{"formula": "ZnBeC₂N₄", "sg": "No. 21", "xc": "DFT-r2SCAN", "density [g/cm³]": 2.88, "energy above competing phases [meV/atom]": 22, "cohesive energy [eV/atom]": 5.31}
{"formula": "CaGe₂S₂", "sg": "No. 164", "xc": "DFT-r2SCAN", "formation energy [eV/atom]": -1.1}
{"formula": "Al₂SiO₅", "sg": "No. 44", "xc": "DFT-r2SCAN", "electronic permittivity": 2.28, "lowest optical vibration at Γ [cm⁻¹]": 112, "highest vibration at Γ, with the longitudinal shift [cm⁻¹]": 1158}
{"formula": "cubic perovskite cesium tin iodide", "experiment": "CsSnI3 (Pnma): volume 43.59 Å³/atom (300 K, diffraction)", "xc": "optB86b-vdW", "volume [Å³/atom]": 47}
{"formula": "CdGeSb₂Br₄", "sg": "No. 156", "xc": "DFT-r2SCAN", "electron effective mass [m_e]": 0.34}
{"formula": "orthorhombic perovskite barium zirconium sulfide", "xc": "r2SCAN+rVV10", "magnetic moment [μB/atom]": 0.0}
{"formula": "GaLi₃As₂", "sg": "No. 64", "xc": "DFT-r2SCAN", "magnetic moment [μB/atom]": 0.0}
{"formula": "MgLi₂Sb", "sg": "No. 216", "xc": "DFT-r2SCAN", "formation energy [eV/atom]": -0.3}